Calculated properties

With r²SCAN, we obtain for hcp Hf (P63/mmc) (+2% uniaxial strain along [11-20]) an average volume per atom of 22.4 Å³/atom. In the lab, unstrained Hf (P63/mmc) shows a volume of 22.38 Å³/atom (diffraction).
Calculations on SnHf3O8 (P3m1) (+1.6% biaxial strain in the (0001) plane) with HSE06@PBE yield a calculated bandgap energy of 5.55 eV.
Calculations on ZnCu (Pmma) with vdW-DF-cx yield a density of electronic states g(E) within roughly 0.2 eV on either side of the Fermi level of 0.257 states/eV per atom and an avg. Fermi velocity vF of 11.78 10⁵ m/s.
With GGA-PBE, we obtain for Ga3Al3As5Bi (P3m1) an average volume per atom of 25.2 Å³/atom.